Simulation summary

Task: estimate the TM result for LuWO4 in Cmmm.
Answer: volume 12.7 Å³ per atom

Q: What does PET-OMat-S (machine-learned potential) give for In2Ba3As3P in C2 (pressurized to 4 GPa)?
A: The volume is 29.9 Å³ per atom.

Q: What does DFT-r2SCAN give for magnesium boron nitride (Mg3BN3) in P4/mmm ((001) plane strained biaxially by -1.6%)?
A: The volume is 10.3 Å³ per atom.
Measurements on unstrained Mg3BN3 (P63/mmc) find a volume of 12.46 Å³/atom (diffraction).

Q: What does DFT-PBEsol give for CuBa2O2Cl in R-3m?
A: The volume is 24.2 Å³ per atom.
Experiment gives it a volume of 24.99 Å³/atom (diffraction).